Simulation summary

Calculations on BaZrSe<sub>3</sub> (space group Pnma, no. 62) with DFT-r2SCAN yield a mean atomic volume of 27.9 Å³/atom. Calculations on AlB<sub>3</sub>N<sub>4</sub> (space group P-43m, no. 215) with DFT-r2SCAN yield a mean atomic volume of 7.0 Å³/atom. Calculations on GaB<sub>7</sub>N<sub>8</sub> (space group Imm2, no. 44) (at 1 GPa) with rev-vdW-DF2 yield a mean atomic volume of 9.5 Å³/atom. With MACE-MPA-0 (machine-learned potential), we obtain for NbZrCrN3 (space group P3m1) a mean atomic volume of 10.5 Å³/atom. Calculations on BaHfAg<sub>2</sub>Sb<sub>4</sub> (space group P4mm, no. 99) with PET-OMAD-S (machine-learned potential) yield a mean atomic volume of 25.2 Å³/atom. With DFT-PBEsol, we obtain for ordered ZnSe<sub>0.875</sub>Te<sub>0.125</sub> (space group R3m, no. 160) (+1.5% uniaxial strain along [0001]) a mean atomic volume of 23.3 Å³/atom. When FeNi (P4/mmm) is measured, the volume is 11.49 Å³/atom (diffraction). With DFT-PBEsol, we obtain for L10 FeNi a mean atomic volume of 10.8 Å³/atom. Calculations on CSi<sub>7</sub> (space group R3, no. 146) (+0.8% biaxial strain in the (0001) plane) with PET-MAD-S 1.6 (machine-learned potential) yield a mean atomic volume of 16.0 Å³/atom. In experiments on unstrained InN (P63mc), the volume is 15.39 Å³/atom (diffraction). Calculations on wurtzite InN (space group P63mc) (-1.5% biaxial strain in the (0001) plane) with PET-OMat-S+D3(BJ) (machine-learned potential) yield a mean atomic volume of 15.5 Å³/atom. Calculations on ScTlS<sub>2</sub> (space group P6<sub>3</sub>/mmc, no. 194) (+1% biaxial strain in the (10-10) plane) with DFT (LDA) yield a mean atomic volume of 21.8 Å³/atom. When ScN (Fm-3m) is measured, the volume is 10.94 Å³/atom (diffraction). With PET-OMAD-S (machine-learned potential), we obtain for ScN (space group P6<sub>3</sub>/mmc, no. 194) (started as NiAs type) a mean atomic volume of 11.5 Å³/atom. Calculations on ThCu2Sn2 (space group P4/nmm) with PET-MAD-S 1.6 (machine-learned potential) yield a mean atomic volume of 20.8 Å³/atom. With rVV10, we obtain for MnCl<sub>2</sub> (space group C2/m, no. 12) (-1.2% biaxial strain in the (001) plane) a mean atomic volume of 22.4 Å³/atom. Calculations on Mg3Bi (space group Pm-3m) with DFT-r2SCAN yield a mean atomic volume of 23.9 Å³/atom. Measurements on unstrained MgCl2 (R-3m) find a volume of 21.88 Å³/atom (diffraction). With PBE+D3(BJ), we obtain for alpha-MgCl2 (space group R-3m) (+3% biaxial strain in the (0001) plane) a mean atomic volume of 23.0 Å³/atom. Experimentally, ZrN (Fm-3m) has a volume of 11.99 Å³/atom (diffraction). With optB88-vdW, we obtain for rocksalt ZrN a mean atomic volume of 12.3 Å³/atom. With PBE+D3(BJ), we obtain for NbReS<sub>3</sub>Se (space group P3m1, no. 156) a mean atomic volume of 18.5 Å³/atom. With SevenNet-l3i5 (machine-learned potential), we obtain for ZnSnO<sub>3</sub> (space group R32, no. 155) a mean atomic volume of 11.9 Å³/atom. Calculations on Ru11Ni (space group Pmm2) with SevenNet-l3i5 (machine-learned potential) yield a mean atomic volume of 13.8 Å³/atom. With PET-OMat-S (machine-learned potential), we obtain for MgMnZnN<sub>3</sub> (space group Cc, no. 9) (-1.2% biaxial strain in the (100) plane) a mean atomic volume of 11.6 Å³/atom. Experimentally, unstrained KBSi2O6 (P212121) has a volume of 12.23 Å³/atom (diffraction). With PET-OMat-S+D3(BJ) (machine-learned potential), we obtain for KBSi<sub>2</sub>O<sub>6</sub> (space group P2<sub>1</sub>2<sub>1</sub>2<sub>1</sub>, no. 19) (+3% uniaxial strain along [001]) a mean atomic volume of 12.6 Å³/atom. In experiments on CdBiO2Cl (P21/m), the volume is 18.65 Å³/atom (293 K, diffraction). Calculations on CdBiO2Cl (space group Cmcm) with MACE-MPA-0 (machine-learned potential) yield a mean atomic volume of 19.2 Å³/atom. With DFT-PBEsol, we obtain for ordered Ga<sub>0.5</sub>Al<sub>0.5</sub>Bi (space group R3m, no. 160) a mean atomic volume of 31.9 Å³/atom. With DFT-PBEsol, we obtain for ZrMoS5 (space group I4mm) a mean atomic volume of 34.5 Å³/atom.